DFT results

## Cu₂ZnSnS₄ [Aem2]
PBEsol results
formation energy: -0.42 eV atom⁻¹
lab value: Cu2ZnSnS4 (I-4): formation enthalpy -468 kJ/mol (at 298 K, by reaction calorimetry from simple sulphides)

## VCrCo₆ [P6̄m2]
RPA@r²SCAN results
remark: doubtful: it includes the strain energy of another functional's geometry
formation energy: 0.02 eV atom⁻¹

## WMoAuAl₅ [Pmm2]
r²SCAN-L results
formation energy: -0.26 eV atom⁻¹

## Sn₂MgO₃ [P2₁/m]
rev-vdW-DF2 results
formation energy: -1.78 eV atom⁻¹

## Ag2B2SSe3 [P1], P1 order with 42% unlike pairs
r2SCAN results
formation energy: -0.18 eV atom⁻¹

## Sr₂CaNAs [P4/mmm]
LDA results
formation energy: -1.32 eV atom⁻¹

## NaLuRhSb [P4₂22]
HSE06 results
remark: doubtful: it includes the strain energy of another functional's geometry
formation energy: -0.55 eV atom⁻¹

## Sn₃PtS₈ [P3̄m1]
r²SCAN+D3(BJ) results
formation energy: -0.56 eV atom⁻¹